At the GGA-PBEsol level, a (110) film of MgAu (about 9 Å thick, with Y for the outermost Mg) shows a vacuum work function of 3.06 eV.

At the GGA-PBE level, rhombohedral GaAlZn3O6 (space group R3m, #160) shows a length of lattice vector a of 3.190 Å and a c-axis length of 41.93 Å.

At the GGA-PBEsol level, rhombohedral Zn3Cd2S3Se2 (11-20) (space group R3m, #160) (thickness t = 6.0 Å) shows an ionisation energy of 5.97 eV.

According to SevenNet-l3i5 (machine-learned potential), a 2D form of trigonal ZrSeTe (space group P3m1, #156) (1 monolayer) (remark: doubtful: it includes the strain energy of another functional's geometry) has a formation enthalpy of -1.10 eV per atom.

According to PET-OMAD-S (machine-learned potential), orthorhombic SnCa2 (001) (thickness t = 9.6 Å) has a surface energy per unit area of 0.95 J/m².

According to r2SCAN meta-GGA, Si-site Al in tetragonal ordered Si0.5Sn0.25Ge0.25 (space group P-4m2, #115) (doped with 6.25% aluminum) (remark: doubtful: the k-points may have missed a band edge, or a crossing of bands) has a computed largest E_g near the Fermi energy of 0.347 eV.

At the GGA-PBE level, orthorhombic W2VN3 (010) (space group Amm2, #38) (thickness t = 8.5 Å) shows a D(E) averaged from about 0.2 eV below to about 0.2 eV above E_F of 0.496 states/eV per atom.

At the GGA-PBEsol level, a neutral Ge monovacancy in tetragonal Si4C3Ge (space group P-4m2, #115) (32-atom supercell) shows a D(E) averaged from about 0.4 eV below to about 0.4 eV above E_F of 0.151 states/eV per atom.

According to GGA-PBEsol, the (100) surface of K2Au3 (space group Immm) (4.8 Å film) has a surface energy per unit area of 0.49 J/m².

According to DFT-LDA, orthorhombic LiAgS (100) (space group Cmcm, #63) (thickness t = 4.5 Å) has an ionisation energy of 5.72 eV.

At the GGA-PBE level, tetragonal WTaO4 (110) (space group I41md, #109) (thickness t = 9.8 Å) shows a D(E) averaged from about 0.2 eV below to about 0.2 eV above E_F of 0.280 states/eV per atom.

According to PBE+D3(BJ), monoclinic SnGeSiN4 (100) (space group P21/m, #11) (thickness t = 14.2 Å) (remark: doubtful: the gap is so narrow that the bands may be crossed or inverted) has a computed direct gap E_g,dir of 0.079 eV.

According to r2SCAN meta-GGA, rhombohedral CrAgS2 (11-20) (space group R3m, #160) (thickness t = 5.3 Å) (remark: doubtful: it includes the strain energy of another functional's geometry) has a surface energy per unit area of 0.79 J/m².

According to DFT-LDA, orthorhombic AlYO3 (100) (thickness t = 10.7 Å) has an electron affinity of 3.03 eV.

At the GGA-PBEsol level, Ir4Al3Ga (space group Im-3m) shows a S-wave velocity of the polycrystalline material of 2.644 km/s and a Debye temperature from elastic wave velocities of 370.7 K.

At the r2SCAN meta-GGA level, orthorhombic MoNbTi2Si8 (space group C222, #21) (remark: doubtful: it includes the strain energy of another functional's geometry) shows a formation enthalpy of -0.49 eV per atom.

At the PBEsol+D3 level, a (110) film of Si2N2O (about 14 Å thick, with Sb for the outermost N) shows an electron affinity of 4.16 eV.

At the GGA-PBEsol level, monoclinic Ti2GeO6 (space group C2, #5) shows a crystallographic density D_x of 2.856 g/cm³, an average nearest-neighbour interatomic distance of 1.771 Å, a unit-cell parameter b of 5.597 Å, a ∠(a, c) of the conventional cell of 92.42 deg and a mean interatomic distance between titanium and its 4 nearest neighbouring atoms of 1.809 Å.

According to GGA-PBEsol, Ag-site Pt in tetragonal In4CuAg (space group I422, #97) (1 in every 4 substituted) has a ΔE_sub of -1.28 eV.

At the DFT-LDA level, Se-site As in orthorhombic ordered SnS1.5Se0.5 (space group Imm2, #44) (1 in every 4 substituted) (remark: doubtful) shows a net spin magnetic moment per cell of 0.332 μ_B and a highest spin magnetic moment among all atomic sites of 0.068 μ_B.

At the GGA-PBEsol level, orthorhombic Cr2WSi6 (space group C222, #21) shows a V/N of 12.3 Å³/atom.

At the HSE06 hybrid DFT level, the (101) surface of PtO (space group P42/mmc) (10.7 Å film) shows a computed bandgap of 0.00 eV. When PtO (phase not stated) is measured, the band gap is 1.3 eV (anodic passive film on the metal).

According to GGA-PBEsol, monoclinic WNiO4 (space group P2/c, #13) has a highest spin magnetic moment among all atomic sites of 1.507 μ_B. In experiments on it, the ordered moment is 2.25 μB (for Ni, by neutron diffraction, on a single crystal).

According to AM05, La substituting for Sr in cubic SrTiO3 (space group Pm-3m) (1 in 8) (remark: doubtful) has a net spin magnetic moment per cell of 0.000 μ_B and a highest spin magnetic moment among all atomic sites of 0.000 μ_B.

According to GGA-PBEsol, orthorhombic TiO2 (space group Pnma, #62) has a length of lattice vector a of 5.915 Å, a unit-cell parameter b of 3.720 Å and a c-axis length of 9.028 Å.

According to PBE+D3(BJ), a sheet of ScCl3 (space group R-3) (3 layers) has an electron affinity of 4.33 eV.

According to GGA-PBEsol, hexagonal ordered Sn0.25Si0.25Ge0.5 (10-10) (space group P63mc, #186) (H-terminated 14.3 Å slab) has an electron affinity of 3.99 eV.

At the GGA-PBEsol level, a neutral Hf monovacancy in tetragonal GaHf2Sb3 (space group P-4m2, #115) (24-atom supercell) shows a D(E) averaged from about 0.4 eV below to about 0.4 eV above E_F of 0.483 states/eV per atom.

At the r2SCAN meta-GGA level, trigonal GaIn5N6 (10-10) (space group P31m, #157) (thickness t = 15.6 Å) shows a surface energy per unit area of 1.56 J/m².

At the GGA-PBEsol level, monoclinic PdSeS (010) (space group P21/c, #14) (thickness t = 11.4 Å) shows a surface energy per unit area of 0.65 J/m².

At the GGA-PBE level, orthorhombic CrTa2Si6 (001) (space group C222, #21) (thickness t = 19.4 Å) (remark: doubtful: it includes the strain energy of another functional's geometry) shows a surface energy per unit area of 2.21 J/m².

At the GGA-PBEsol level, tetragonal NiCoTiSi2 (space group I-4m2, #119) shows a length of lattice vector a of 3.565 Å, a c-axis length of 9.828 Å, a crystallographic density D_x of 5.895 g/cm³, an average nearest-neighbour interatomic distance of 2.330 Å and a minimum interatomic distance of 2.222 Å.